Computed values

According to PBE0+D3(BJ), TaVO5 (Pmn21) (-0.8% biaxial strain in the (010) plane) has a theoretical lowest direct bandgap of 4.213 eV.
According to MACE-MPA-0 (machine-learned potential), Cd2InAlO5 (P63/mmc) has a lowest optical phonon frequency at Γ (imaginary shown as negative) of 21.41 cm⁻¹.
At the AM05 level, TaHf3C3Sn (P3m1) (at 6 GPa) shows a DOS within ~0.2 eV of E_F of 0.455 states/eV per atom.
At the DFT (PBEsol) level, CaMgAsI (Pmm2) (remark: doubtful) shows a directionally averaged hole effective mass (harmonic mean) of 1.900 mₑ.
At the DFT (PBE) level, Rh2Cu (I4/mcm) (ε_biax = +1% in the (100) plane) shows a mean atomic volume of 13.9 Å3/atom.
According to PBE+U, MnCu2F6 (P21/c) has a mean atomic volume of 12.5 Å3/atom.
According to DFT (PBEsol), TlAlF4 (P4/mmm) (uniaxial ε_[001] = +3%, ε_⊥ = 0) has a lowest optical phonon frequency at Γ (imaginary shown as negative) of -27.45 cm⁻¹ and a direction-averaged optical dielectric constant of 2.793.
According to DFT-LDA, MgZn2S2Se (P3m1) has a theoretical lowest direct bandgap of 1.425 eV.
Measurements on P3N5 (amorphous) find a static permittivity of 4.4 (film, 298 K, plasma-deposited, independent of frequency). At the DFT-LDA level, gamma-P3N5 (Imm2) (-1.2% biaxial strain in the (001) plane) shows a static k value of 10.3.
According to DFT (PBE), wurtzite CdSe (under uniaxial strain of +2% in the [0001] direction) has a total energy per atom referenced to zero strain of 2.007 meV per atom and a uniaxial normal stress (compression negative) of 1.117 GPa.
According to DFT (PBE), Sm8FeCd3 (P63mc) has a formation enthalpy of -0.15 eV/atom.
According to DFT (r2SCAN), AlTaO4 (I41md) (on the lattice of VTaO4) has a theoretical lowest direct bandgap of 3.086 eV.
At the PET-MAD-S 1.6 (machine-learned potential) level, InBAsP (R3m) shows a Hill-averaged shear modulus G_H of 37.61 GPa, an aggregate Young's modulus Y (VRH) of 96.65 GPa, a c11 of 99.73 GPa, a c12 of 37.45 GPa, a c13 of 62.73 GPa and a c33 of 207.2 GPa.
According to r2SCAN+rVV10, In2PbGeO4 (P-3m1) (at 4 GPa) has a DOS within ~0.2 eV of E_F of 0.346 states/eV per atom.
Measurements on NiCu2Zn (P4/mmm) find a volume of 12.01 Å³/atom (diffraction). According to MACE-MPA-0 (machine-learned potential), NiCu2Zn (P4/mmm) has a mean atomic volume of 12.1 Å3/atom.
At the DFT (r2SCAN) level, ordered Si1.5Ge0.5C (P3m1) shows a DOS within ~0.2 eV of E_F of 0.202 states/eV per atom.
As measured, LiNbO3 (R3c) has a formation enthalpy of -1338 kJ/mol. At the DFT (PBEsol) level, LiNbO3 (Pnma) (remark: doubtful: it includes the strain energy of another functional's geometry) shows a formation enthalpy of -2.56 eV/atom.
According to DFT (PBE), HfTi2 (C2/m) (under uniaxial strain of +2.4% in the [001] direction) has a cell parameter a of 10.87 angstrom, a unit cell dimension b of 3.040 angstrom, a c lattice constant of 7.239 angstrom, a theoretical density of 7.858 g cm⁻³, a mean distance to the closest neighbouring atom of 2.911 angstrom and a minimum first-shell distance around Hf of 2.929 angstrom.
At the DFT (PBE) level, hcp Cu (P63/mmc) (+3% biaxial strain in the (11-20) plane) shows a DOS within ~0.2 eV of E_F of 0.328 states/eV per atom, a ⟨v_F⟩ of 9.870 10⁵ m/s, a total energy per atom referenced to zero strain of 15.06 meV per atom and a mean biaxial stress (tension positive) of 6.748 GPa.
According to DFT (PBE), an atomically thin sheet of MoTe2 has an EA of 3.82 eV.
In experiments on unstrained Nb2O5 (C2/c), the volume is 11.91 Å³/atom (diffraction). According to DFT (PBE), Nb2O5 (Pmmn) (ε_biax = +1.2% in the (001) plane) has a mean atomic volume of 14.5 Å3/atom.
At the PET-OMAD-S (machine-learned potential) level, K2PbAs2 (Ibam) shows a mean atomic volume of 34.8 Å3/atom.
At the DFT (PBE) level, a sheet of Hf4S3Te3Se2 (-2% biaxial strain in its plane) shows a mean distance to the closest neighbouring atom of 2.640 angstrom, a geometric thickness (center to center of the outermost atoms) of 4.029 angstrom, a minimum first-shell distance around Te of 2.871 angstrom and a largest Te–ligand distance in the first coordination shell of 2.913 angstrom.
According to AM05, SrPbTi2S6 (P4/mmm) has a DOS within ~0.2 eV of E_F of 0.304 states/eV per atom.